BaAgCrTe3 in P21/m, no spin by GGA-PBEsol -> V/N 26.2 Å^3/atom
SrCuSi in P63/mmc by r²SCAN -> V/N 22.6 Å^3/atom
Mg4IrPtIn2 in P-6m2, No. 187 by vdW-DF3-opt1 -> V/N 19.2 Å^3/atom
silver antimony disulfide (AgSbS2) in P4mm, No. 99 by GGA-PBEsol -> V/N 21.1 Å^3/atom [expt.: AgSbS2 (C2/c): volume = 23.17 Å³/atom (diffraction)]
metallic silver (Ag) in Fm-3m, No. 225, +0.75% biaxial strain in the (111) plane by EAM (force field) -> V/N 17.3 Å^3/atom [expt.: unstrained Ag (Fm-3m): volume = 17.06 Å³/atom (diffraction)]
SrAg4Ge3 in P4/mmm, No. 123 by r²SCAN -> V/N 20.7 Å^3/atom
MnPd2Ni6 in C2/m, No. 12 by GGA-PBEsol -> V/N 11.6 Å^3/atom
Ti5WV4 in P4/mmm, No. 123, at 4 GPa by r2SCAN+SOC -> V/N 14.9 Å^3/atom
RhNi3Cu4 in I4/mmm, No. 139, at 10 GPa by GGA-PBEsol -> V/N 10.8 Å^3/atom
Pt2Si3 in P63/mmc, No. 194 by LDA -> V/N 15.6 Å^3/atom
Fe13Ge3 in Pm-3m, No. 221 by r²SCAN -> V/N 12.0 Å^3/atom
zincite (zinc monoxide), -2.4% biaxial strain in the (10-10) plane by PET-OMat-S+D3(BJ) (machine-learned potential) -> V/N 11.9 Å^3/atom [expt.: unstrained ZnO (P63mc): volume = 11.90 Å³/atom (293 K, diffraction)]
TaWMo4CuIr in Pmm2, No. 25, +2% biaxial strain in the (010) plane by HISS -> V/N 15.5 Å^3/atom
GePbC in I-4m2 by GGA-PBEsol -> V/N 19.5 Å^3/atom
BaLaFeNbO6 in Cm, No. 8 by r²SCAN -> V/N 13.2 Å^3/atom
Al2GaP3 in Immm by GFN1-xTB (tight binding) -> V/N 17.7 Å^3/atom